Simulation summary

Within r2SCAN+rVV10, Sn(OH)Br (No. 114) is found to have a mass density of 4.66 g/cm³, a decomposition energy (negative if stable) of 5 meV/atom and a cohesive energy per atom of 3.61 eV atom⁻¹.

MnFeB (No. 46) was studied in r²SCAN (remark: not an altermagnet), where its transport spin polarization for the optimal current direction equals 0.00 %, its maximum altermagnetic splitting ΔE_max equals 0.00 eV and its average altermagnetic spin splitting equals 0.000 eV.

Mn5Ge3 (No. 193) was studied in r²SCAN, where its maximum atomic magnetic moment μ_max equals 3.45 μB, its μ_0M_s equals 1.60 T, its magnitude of the spin polarization at the Fermi level equals 8 % and its energetic preference for ferromagnetism over the lowest-lying alternative ordering equals 14 meV per magnetic atom. As measured, it has an ordered moment of 2.6 μB (hexagonal D8_8 Mn5Si3-type, for Mn, magnetometry) and a saturation magnetisation of 1.343 T (bulk material).

Within r2SCANh, YCoHfN3 (No. 160) is found to have an average volume per atom of 12.6 Å³ per atom.

Within r²SCAN, ScV2Ge (I41/amd) is found to have a maximum atomic magnetic moment μ_max of 1.05 μB, a μ_0M_s of 0.00 T and a magnitude of the spin polarization at the Fermi level of 0.00 %.

NiCoMoS4 (No. 91) was studied in r2SCAN+rVV10, where its formation energy per atom equals -0.59 eV atom⁻¹.

Ni2WO5 (No. 99) was studied in r2SCAN+U, where its average volume per atom equals 12.6 Å³ per atom.

Within r²SCAN, Nb2Ge (Pnma) (no spin) is found to have a mass density of 8.36 g/cm³, a cohesive energy per atom of 6.09 eV atom⁻¹ and a DOS at E_F of 0.367 per eV per atom.

Within r2SCAN+rVV10, Zn3Sb2 (trizinc diantimonide) (No. 137) (spin-restricted) is found to have an average volume per atom of 24.2 Å³ per atom.

MnRuO3(SO4) (No. 2) was studied in HSE06+D3, where its calculated energy gap equals 1.17 eV.

Within r2SCAN+rVV10, BaVS3 (barium vanadium sulfide) (No. 63) is found to have a formation energy per atom of -1.65 eV atom⁻¹.

Within r²SCAN, Bi2O3 (bismuth(III) oxide) (No. 43) is found to have a formation energy per atom of -1.20 eV atom⁻¹. When Bi2O3 (monoclinic, P21/c) is measured, the formation enthalpy is -574 kJ/mol (298 K).

TlFeO(CO3) (No. 18) was studied in r2SCAN+U, where its magnetic moment equals 0.00 μ_B/atom.

Within r²SCAN, the (010) surface of ordered Rb0.25K0.5Li0.25Ge0.5Si0.5 (No. 59) is found to have a surface energy σ of 0.25 J/m^2.

Cu2MgSiTe4 (C2/m) was studied in r2SCAN+rVV10, where its average volume per atom equals 25.6 Å³ per atom.

BiFeO4 (No. 13) was studied in r2SCAN+U, where its bulk modulus equals 166 GPa.